GGA-PBEsol predicts that RbMgAgTe2 in I-4m2 has an electron band mass of 0.16 m_e.
GGA-PBEsol gives orthorhombic Al1 Ca1 Zn1 in Imm2, no. 44 a ΘD (elastic) of 394.4 K.
MS-PBEl predicts that tetragonal Au1 Ru2 Sc3 in P4/mmm, no. 123 has a DOS within ~0.4 eV of EF of 0.414 states/eV per atom.
vdW-DF3-opt1 gives a neutral Sr-on-Ca antisite (next to 3 Ca, 1 Sr and 12 Zn) in SrCa3Zn8 in P3m1 (36-atom cell, from the pure elements) (remark: doubtful: it includes the strain energy of another functional's geometry) a defect formation energy of 0.22 eV.
HSEsol+SOC gives a slab model of the (100) surface of Sn1 Te5 (about 11 Å thick, with Se for the outermost Te) a work function φ of 5.79 eV.
r²SCAN+D3(BJ)-ATM predicts that W_Ca in cubic inverse perovskite Ca3GeO (1 in 24) (remark: doubtful) has a substitution energy of 5.43 eV.
r²SCAN predicts that tetragonal Cr1 Ni5 in P4/mmm, no. 123 has a magnetic moment per atom of 0.54 μB/atom.
LDA gives the (1 0 0) surface plane of orthorhombic Ge1 Ir1 in Pnma, no. 62 (5.6 Å film) a calculated VBM–CBM gap of 0.00 eV. As measured, bulk Ge1 Ir1 (Pnma) has a band gap of 0 eV (a metal, no gap).
LDA predicts that the (11-20) surface plane of rhombohedral Ge5 S1 Se3 Te1 in R3m, no. 160 (7.9 Å film) has a conduction band minimum below the vacuum level of 4.27 eV.
HSE gives F substituting for O (next to 3 Al and 1 Mg) in Mg2GaAl3O8 in R3m (1 in 32) a substitution energy of 2.11 eV.
r²SCAN+SOC predicts that the (0 0 1) surface plane of epsilon-Au3In (10.3 Å film) has a work function φ of 4.92 eV.
HSE gives neutral V_Al (site 2 of 2) in orthorhombic Al4 Cu2 Ni1 Rh1 in Amm2, no. 38 (32-atom cell, from the pure elements) (remark: doubtful: it includes the strain energy of another functional's geometry) a defect formation energy of 1.98 eV.
PET-OMat-S (machine-learned potential) gives tetragonal Bi4 Ti1 in P4/mcc, no. 124 (remark: doubtful: it relaxed to a cell whose proportions differ from the given one's by over 8%) an atomic volume of 30.8 Å³/atom.
r²SCAN predicts that neutral S_i in rhombohedral Rh3 S8 in R-3, no. 148 (33-atom cell) has a DOS within ~0.4 eV of EF of 0.358 states/eV per atom.
HSE gives Pb_Sr (6-fold site) in monoclinic Mo1 O5 Sr2 in C2/m, no. 12 (1 in 8) an a of 12.74 Å, a lattice parameter b of 6.342 Å, a unit-cell edge length c of 7.147 Å, a ⟨d⟩ from the doped site to its 6 NNs of 2.718 Å and an atomic volume change ΔΩ/Ω0 of 1.353 %.
r²SCAN predicts that tetragonal Co1 Ni3 Pt1 in I4mm, no. 107 (remark: doubtful: it includes the strain energy of another functional's geometry) has a formation enthalpy of 0.00 eV per atom.
EAM (force field) gives the (0 0 1) surface plane of monoclinic Cu1 Ni2 in C2/c, no. 15 (10.1 Å film) a surface formation energy of 1.63 J m⁻².
r²SCAN gives the (1 1 0) surface plane of cubic Co1 Cu1 Ti2 in Fm-3m, no. 225 (6.3 Å film) a mean nearest-neighbour (NN) spacing of 2.501 Å, an extent of the slab's atomic coordinates along the surface normal of 4.304 Å and a closest atom–atom distance of 2.352 Å.
GAM predicts that tetragonal Hf1 N4 Zr4 in I4/m, no. 87 has a DOS within ~0.4 eV of EF of 0.405 states/eV per atom.
GFN1-xTB (tight binding) gives orthorhombic Ge2 Si1 in C222_1, no. 20 a ΘD (elastic) of 349.9 K.
HSE gives the (1 0 0) surface plane of orthorhombic Al1 Ga2 N2 P1 in Imm2, no. 44 (8.5 Å film) a surface formation energy of 1.00 J m⁻².
r²SCAN+SOC gives In_Tl in trigonal Pd1 Tl1 Yb1 in P31m, no. 157 (1 in 9) a DOS within ~0.4 eV of EF of 3.333 states/eV per atom.
PBEsol+D3(BJ) gives the (010) surface of Cd4HgS4Se in Imm2 (4.2 Å film) a conduction band minimum below the vacuum level of 3.60 eV.
GGA-PBEsol predicts that the (1 0 0) surface plane of tetragonal B2 C1 Co2 Gd1 in I4/mmm, no. 139 (3.5 Å film) has a calculated VBM–CBM gap of 0.00 eV.